With r²SCAN+rVV10, we obtain for BiBO3 [P21/c, No. 14] a formation enthalpy of -2.02 eV atom⁻¹.
With DFT (r2SCAN), we obtain for La2NiOsO6 [P21/c, No. 14] a volume of 12.4 Å³ per atom.
With PBEsol, for its lowest face, we obtain for zinc-blende InSb [F-43m, No. 216] a surface energy of 0.44 J/m^2 and an ionization potential of the surface of 4.53 eV.
With r²SCAN+rVV10, we obtain for RbNdSe2 [R-3m] (remark: 4f levels left out) a calculated E_gap of 2.17 eV.
Calculations on the (0 1 1) BaGa2Se4 surface [Cccm, No. 66] with r²SCAN+rVV10 yield an IP of 6.11 eV.
With DFT (r2SCAN), we obtain for Mg2MnWO6 [P21/c] a K0 of 140 GPa.
Calculations on AgZnInSe3 [Cm, No. 8] with hybrid DFT (HSE06) yield a formation enthalpy of -0.64 eV atom⁻¹.
Calculations on Y2InSe [Cmcm] with r²SCAN+rVV10 yield a modulus of rigidity (G) of 39 GPa and an elastic modulus of 100 GPa.
With r²SCAN+rVV10, we obtain for Cd2TeS [Pna21, No. 33] a calculated E_gap of 1.37 eV.
With DFT (r2SCAN), we obtain for Li3Al2 [R-3m, No. 166] a total magnetic moment per atom of 0.00 μ_B/atom.
With LDA against the same mixture relaxed again, we obtain for NaLi6Au5 [Immm, No. 71] (compare: mixture) a LDA energy relative to the mixture of competing phases of 21 meV per atom.
Calculations on Ba2TmNbO6 [Fm-3m] with hybrid DFT (HSE06) (remark: 4f levels left out) yield a calculated E_gap of 4.52 eV.
Calculations on BiSbTeSe2 [R3m, No. 160] with hybrid DFT (HSE06) yield a calculated direct band gap of 0.57 eV and a calculated band gap in the presence of spin-orbit coupling of 0.12 eV. Measurements on BiSbTeSe2 (alloy, R-3m) find a band gap of 0.26 eV (5 K, onset of infrared transmittance).
Calculations on CaYO(BO3) [Pnma, No. 62] with DFT (r2SCAN) yield a ρ of 3.77 g cm⁻³, a formation energy with respect to competing phases of -8 meV per atom and an E_coh of 6.78 eV atom⁻¹.
With r²SCAN+rVV10, averaged at 300 K, we obtain for MgCdZn2S4 [I-4, No. 82] an average hole effective mass of 0.97 mₑ.
Calculations on MgZn3Se4 [P-43m, No. 215] with G0W0 with spin-orbit coupling yield a calculated E_gap of 2.94 eV.
Calculations on La16RhSi11 [P-4] with DFT (r2SCAN) yield a volume of 28.9 Å³ per atom.
With strained cells' stresses (r²SCAN+rVV10), we obtain for CdZn2Se3 [Cc, No. 9] (temperature: 300, carriers: electrons, doping: 19) a longitudinal elastic stiffness given to AMSET of 94 GPa.
With DD-r²SCANH with spin-orbit coupling, we obtain for CuInGeSe4 [I-4, No. 82] a calculated E_gap of 1.68 eV. Experimentally, CuInGeSe4 (tetragonal) has a band gap of 1.26 eV.
Calculations on BaAgO2 [P4/mmm, No. 123] with DFT (r2SCAN) yield a total magnetic moment per atom of 0.00 μ_B/atom.
Calculations on YZrNi2 [P21/m, No. 11] with DFT (r2SCAN) yield a spin polarization of the current (negative for minority spin) of 0.00 %, an ωp,min over all directions of 2.62 eV, an ωp (maximum over directions) of 3.56 eV, an electron mean free path–resistivity product λρ_0 of 16.7 10⁻¹⁶ Ω m², a ρ × λ (best axis) of 14.2 10⁻¹⁶ Ω m² and a resistivity × electron MFP, worst axis of 21.7 10⁻¹⁶ Ω m².
With B3LYP, we obtain for Ga3Al8BP12 [P1] a calculated E_gap of 2.85 eV.
Calculations on the (0 1 0) CrB-type NiB surface with DFT (r2SCAN) (remark: on (010), S nearest to Ni, H to B) yield a r2SCAN H2S(g) dissociative chemisorption barrier of 0.31 eV, a dissociation barrier of adsorbed H2S (r2SCAN) of 0.76 eV and an ETS for H2S dissociation in r2SCAN of 0.31 eV.
Calculations on La2GaN3 [C2/c, No. 15] with DFT (r2SCAN) yield a calculated E_gap of 2.09 eV.